Computed values

compound	space group	case	theory	remark	result	lab value
Ag$_3$BiTe$_4$ (silver bismuth telluride)	C2/m	phosphorus incorporated on the tellurium sublattice (next to 4 Ag and 2 Bi), on 1 of 12 sublattice sites	PBEsol	-	substitution energy 0.93 eV	-
VB$_3$ (vanadium boride)	R$\bar{3}$m	(11$\bar{2}$0) face, 4.4 Å thick film	PBEsol	-	work function 4.88 eV	-
WMoS$_2$Se$_2$	P2/m	-	HISS+SOC	-	computed smallest direct gap 1.835 eV; hole mass (harmonic mean over directions) 0.748 m_e	WMoS2Se2 (alloy, P63/mmc): optical gap = 1.74 eV (nanostructure, UV-Vis absorbance)
ZrReSe$_4$ (zirconium rhenium selenide)	P$\bar{1}$	neutral selenium self-interstitial, 36-atom supercell, elemental reference states	vdW-DF3-opt1	doubtful: it includes the strain energy of another functional's geometry	formation energy 1.34 eV	-
KHg$_2$AlS$_4$ (potassium mercury aluminum sulfide)	I222	-	r2SCAN	-	electron effective mass 0.30 m_e	-
cesium silver iron chloride (Cs$_2$AgFeCl$_6$)	Fm$\bar{3}$m	(110) face, 10.7 Å thick film	HSE06	not the ground state	largest spin moment on one atom 4.160 μB	-
In$_3$Ga$_2$P$_5$ (indium gallium phosphide)	Imm2	(100) face, 8.0 Å thick film	TASK	-	electron affinity 3.49 eV	-
Fe5Co	P-1	-	HSE06	-	computed band gap 0.00 eV	-
Zn-Al compound Zn$_3$Al	R$\bar{3}$m	(11$\bar{2}$0) face, 8.4 Å thick film	LDA	doubtful: it includes the strain energy of another functional's geometry	surface energy 1.38 J/m2	-
WSi$_2$C$_3$(010) surface	Imm2	19.1 Å thick film	PBEsol	-	computed band gap 0.00 eV	-
La2AlSi	-	(110) film, about 10 Å thick (on the ordered crystal's own axes)	PBEsol	-	work function 2.82 eV	-
Y$_4$ScSe$_7$ (yttrium scandium selenide)	Cm	sulfur incorporated on the selenium sublattice (site 5 of 7), on 1 of 21 sublattice sites	HSE06	-	substitution energy -0.28 eV	-
Cs$_3$BAs$_2$(110) surface	C2/c	6.7 Å thick film	LDA	-	electron affinity 1.65 eV	-
SrLa$_2$P (strontium lanthanum phosphide)	R3m	-	HSE06	-	density of states within about 0.2 eV of the Fermi level 1.121 states/eV per atom; mean Fermi velocity 2.292 10⁵ m/s	-
V-Pd-Zn compound VPd$_9$Zn$_2$	P4/mmm	neutral palladium-site vacancy (site 3 of 4), 48-atom supercell, elemental reference states	r2SCAN+SOC	doubtful: it includes the strain energy of another functional's geometry	formation energy 1.35 eV	-
Mg$_3$Pb$_3$P$_2$TeO$_{14}$	P321	silicon incorporated on the phosphorus sublattice, on 1 of 4 sublattice sites	r2SCAN	-	lattice constant a 8.418 Å; lattice constant c 5.212 Å; mean distance from the doped site to its 4 nearest neighbours 1.633 Å; change in volume per atom -0.278 %	-
Sn$_2$TeSe$_6$	C2/m	isolated sheet, 2-layer slab	LDA	-	electron affinity 5.36 eV	-
Cu$_2$GaBSe$_4$	Ama2	-	PBEsol	-	density of states within about 0.4 eV of the Fermi level 0.110 states/eV per atom	-
Ir-Rh-Zn-Sn compound IrRhZnSn	F$\bar{4}$3m	(110) face, 11.0 Å thick film	TM	-	work function 4.89 eV	-
Ba2LaO6Ru	P-1	substitutional Se on the O site (site 3 of 3), 1 out of 24	PBEsol	not the ground state; doubtful: two programs disagree under PBEsol	net spin moment of the cell 6 μB	-
PdAu3In2	C2/m	(100) surface, 5.9 Å film	LDA	-	density of states within about 0.2 eV of the Fermi level 0.282 states/eV per atom	-
Fe-Co-Al compound FeCo$_5$Al$_4$	P4/mmm	(110) face, 4.0 Å thick film	r2SCAN	doubtful	work function 4.54 eV	-
GaNbO4	Pnc2	(010) surface, 9.3 Å film	r2SCAN	-	computed smallest direct gap 3.551 eV	-
HfNi2As2	P-3m1	-	vdW-DF-C09	-	computed band gap 0.00 eV	-
Cd$_7$ZnS$_8$ (cadmium zinc sulfide)	Imm2	neutral cadmium-site vacancy (site 4 of 4), 32-atom supercell, elemental reference states	HSE06	doubtful: it includes the strain energy of another functional's geometry	formation energy 3.85 eV	-
Ba-Sr-Ir-Ga compound BaSrIrGa	R3m	-	PBEsol	-	volume 33.5 Å³/atom	-
Cu-Zn compound Cu$_7$Zn$_2$	-	slab cut parallel to the (10$\bar{1}$0) plane, ~12 Å thick	PBEsol	-	density of states within about 0.2 eV of the Fermi level 0.361 states/eV per atom	-
PdTeI	P42/mmc	(001) surface, 8.4 Å film	r2SCAN	-	mean distance to the nearest neighbour 2.669 Å; distance between the film's outermost nuclei 6.177 Å; shortest distance between two atoms 2.608 Å	-
Ir2ZnAl	-	(110) film, about 13 Å thick, with Co for the outermost Ir	HSE06	-	magnetic moment 0.26 μB/atom	-
BRh2Zn	Cmcm	(1 1 0)-oriented surface, 11.2 Å thick film	PBEsol	-	density of states within about 0.2 eV of the Fermi level 0.422 states/eV per atom	-
BaIn$_2$Sb (barium indium antimonide)	P4mm	tin incorporated on the indium sublattice, on 1 of 16 sublattice sites	r2SCAN+SOC	-	density of states within about 0.4 eV of the Fermi level 0.301 states/eV per atom	-
Sr$_3$Al$_3$SiGeNbO$_{14}$	P3	-	PBEsol	doubtful	electron effective mass 1.66 m_e	-